Computed values

fluorite-type SrCl2 (Fm-3m) (+2% biaxial strain in the (001) plane) was studied in LAK, where its cell volume per atom equals 30 A^3/atom. When unstrained SrCl2 (Fm-3m) is measured, the volume is 28.23 Å³/atom (diffraction).
Within DFT (PBEsol), Sr2ZnN2 (I4/mmm, tetragonal) is found to have a cell volume per atom of 18 A^3/atom. When it is measured, the volume is 19.24 Å³/atom (diffraction).
rock-salt sodium chloride was studied in PBE+D3(BJ), where its cell volume per atom equals 22 A^3/atom. Experiment gives it a volume of 22.42 Å³/atom (295 K, diffraction).
Within DFT (PBEsol), Na2Zn (I4/mcm, tetragonal) is found to have a cell volume per atom of 26 A^3/atom.
Within DFT (PBE), ScAlAs2 (P-4m2, tetragonal) is found to have a cell volume per atom of 26 A^3/atom.
cubic cadmium sulfide (F-43m, cubic) was studied in rSCAN, where its cell volume per atom equals 25 A^3/atom. Experiment gives CdS (F-43m) a volume of 24.81 Å³/atom (diffraction).
zinc-blende ZnS (F-43m, cubic) (-2% isotropic strain within the (001) plane) was studied in DFT (PBE), where its cell volume per atom equals 20 A^3/atom. In the lab, unstrained ZnS (F-43m) shows a volume of 19.78 Å³/atom (diffraction).
vacancy-ordered double perovskite cesium hexachloroplumbate(IV) was studied in DFT (r2SCAN), where its cell volume per atom equals 33 A^3/atom. Measurements on it find a volume of 31.38 Å³/atom (diffraction).
GaAlN2 (R3m, rhombohedral) was studied in PET-OMAD-S+D3(BJ) (machine-learned potential), where its cell volume per atom equals 11 A^3/atom.
cubic cesium cadmium chloride (Pm-3m, cubic) was studied in DFT (PBEsol), where its cell volume per atom equals 28 A^3/atom. Experimentally, it has a volume of 28.12 Å³/atom (diffraction).
Pb3GeO8 (Immm, orthorhombic) was studied in DFT (PBEsol), where its cell volume per atom equals 13 A^3/atom.
fluorite-type PtGa2 (Fm-3m, cubic) was studied in RPBE, where its cell volume per atom equals 19 A^3/atom. In experiments on it, the volume is 17.21 Å³/atom (diffraction).